CaGeCO (P3m1); DFT-r2SCAN; volume: 17.1 Å³/atom
Ga₄P₂AsSb (Cm); GFN1-xTB (tight binding); volume: 24.3 Å³/atom
Ba2PbSnO6 (Fm-3m); PW91; formation energy: -1.94 eV/atom
Sn₂HfSe₆, 2D form; DFT-PBEsol; electron affinity: 5.56 eV
MnTe (Cmcm); DFT-PBEsol; density of states within about 0.4 eV of the Fermi level: 0.701 states/eV per atom; largest spin moment on one atom: 3.411 μB; vs experimental value: MnTe (P63/mmc): ordered moment = 4.35 μB (single crystal, for Mn, single-crystal neutron diffraction at 90 K)
RbLuSe2 (R-3m), +4.5% shear strain between [11-20] and [1-100]; DFT-PBE; lowest optical phonon at the zone centre (negative if imaginary): 60.27 cm⁻¹
HfTa3Si4 (Pmmm), at 10 GPa; PET-OMAD-S (machine-learned potential); volume: 15.0 Å³/atom
NaCl-type lanthanum arsenide, -2.4% biaxial strain in the (001) plane; DFT-PBE (remark: doubtful); density of states within about 0.2 eV of the Fermi level: 0.108 states/eV per atom